Computed values

Crystal	Space group	System	Functional	Result	experiment
CaYb2WO6	P21/c	-	PBE	calculated VBM–CBM gap 0.27 eV	-
Mg3In2O6 (magnesium indium oxide)	C2/m, no. 12	-	r²SCAN	calculated Eg (direct) 3.28 eV	-
VWB4 (vanadium tungsten boride)	P63mc, no. 186	-	r²SCAN	G 252.1 GPa; elastic modulus (E) 593 GPa	-
TlCaI3 (thallium calcium iodide)	Cmcm, no. 63	-	HSEsol	mean atomic volume 38.5 Å³ per atom	-
FLu3O4	Cmc21, no. 36	-	r²SCAN	E_form -3.85 eV atom⁻¹	-
K2Ca2CuO2(CO3)2	Cmce	-	r²SCAN	calculated Eg (direct) 1.37 eV	-
Cs2NaCrF6 (cesium sodium chromium fluoride)	Fm-3m, no. 225	-	r²SCAN+U	mean atomic volume 16.4 Å³ per atom	Cs2NaCrF6 (R-3m): volume = 16.88 Å³/atom (diffraction)
CsKSe	R-3m	-	PBE	mean atomic volume 45.1 Å³ per atom	-
2H-lanthanum(II) bromide	P63/mmc, no. 194	-	r²SCAN+rVV10	density 4.89 g/cm³; energy above the convex hull of competing phases 18 meV atom⁻¹	-
Ba3Re2O7 (barium rhenium oxide)	I4/mmm, no. 139	transition: Néel	PBE linear response	Curie-Weiss temperature from linear response -753 K; magnon bandwidth from linear-response theory 343 meV; linear-response magnon speed 131.8 km s⁻¹	-
Mg(ClO4)2·4H2O	C2/m	-	r²SCAN+rVV10	net magnetic moment μ 0.00 μ_B/atom	-
elemental silicon	P21/m, no. 11	-	r²SCAN	G 57.9 GPa; elastic modulus (E) 143 GPa	Si (Fd-3m): shear modulus = 66.7 GPa (298 K, Voigt-Reuss-Hill average), Young's modulus = 163 GPa
scandium disilicide	Cmcm, no. 63	-	r²SCAN	net magnetic moment μ 0.00 μ_B/atom	-
ScCo5 intermetallic	F-43m, no. 216	-	r²SCAN	E_form -0.09 eV atom⁻¹	-
CK4O3Te2	P-3m1, no. 164	-	r²SCAN	E_form -1.54 eV atom⁻¹	-
Co3PdF12	C2/c	-	r²SCAN+U	maximum local magnetic moment 3.11 Bohr magnetons; saturation magnetisation μ_0M_s 0.00 T; magnetic energy difference ΔE = E_other − EFM (lowest-energy other order) -78 meV per magnetic atom	-